Calculated properties

PBE+D3(BJ) gives orthorhombic InB3N4 [Imm2, No. 44] an atomic volume of 11.4 Å3/atom.

LDA gives hexagonal Fe6GaBi [P-6m2, No. 187] an atomic volume of 12.4 Å3/atom.

MACE-MPA-0 (machine-learned potential) predicts that monoclinic In3Cu5O4 [C2/m, No. 12] has an atomic volume of 16.7 Å3/atom.

PBE predicts that MgZnIn4O8 [F-43m] has an atomic volume of 13.2 Å3/atom.

PET-MAD-S 1.6 (machine-learned potential) predicts that MoGeSi [Cmmm] (+2.4% uniaxial strain along [001]) has an atomic volume of 14.4 Å3/atom.

PET-MAD-S 1.6 (machine-learned potential) predicts that In2GaAlSb4 [Pmm2] (-3% uniaxial strain along [010]) has an atomic volume of 31.6 Å3/atom.

PBE gives hexagonal K3Ca3CoSb4 [P63mc, No. 186] an atomic volume of 33.4 Å3/atom.

PET-MAD-S 1.6 (machine-learned potential) predicts that monoclinic CdHg2ZnS4 [Cm, No. 8] has an atomic volume of 24.1 Å3/atom.

PET-OMAD-S (machine-learned potential) predicts that tetragonal Ni6MgAlC2 [P4/mmm, No. 123] (+1.5% (001) biaxial strain) has an atomic volume of 10.8 Å3/atom.

r2SCAN predicts that hexagonal TiMoN2 [P63/mmc, No. 194] (4 GPa) has an atomic volume of 9.7 Å3/atom.

PET-MAD-S 1.6 (machine-learned potential) predicts that rhombohedral Ni2BiBr [R-3m, No. 166] (2 GPa) has an atomic volume of 18.0 Å3/atom.

PBEsol predicts that tetragonal TiWRh2 [P4/mmm, No. 123] (+0.8% (001) biaxial strain) has an atomic volume of 14.6 Å3/atom.

r2SCAN gives monoclinic Pb2Se2VO8Cl [P21, No. 4] (2 GPa) an atomic volume of 15.2 Å3/atom. As measured, Pb2Se2VO8Cl (P21) at ambient pressure has a volume of 15.75 Å³/atom (293 K, diffraction).

MEAM (force field) predicts that MoPt2-type VPt2 (+1.2% (100) biaxial strain) has an atomic volume of 14.6 Å3/atom. Experiment gives unstrained VPt2 (Immm) a volume of 14.39 Å³/atom (diffraction).

PBE+D3(BJ) gives ZrSnO4 [P-3m1] (-0.75% biaxial strain in the (0001) plane) an atomic volume of 13.8 Å3/atom.

MACE-MPA-0 (machine-learned potential) predicts that orthorhombic Al2AsSb [Pmn21, No. 31] has an atomic volume of 26.3 Å3/atom.